Simulation summary

hybrid DFT (HSE06) predicts that disodium tin trioxide in C2/c has a calculated min. direct gap of 4.45 eV, a calculated band-gap energy (incl. SOC) of 4.40 eV, a mass per unit volume of 4.88 g cm⁻³ and an energy relative to competing phases of -91 meV/atom. In the lab, it shows a band gap of 4.2 eV (powder, diffuse reflectance at room temperature).
DFT (r2SCAN) predicts that a (105)-oriented surface of Co-Pd compound Co₄Pd₃ in I4/mmm has a surface formation energy of 1.9 J/m².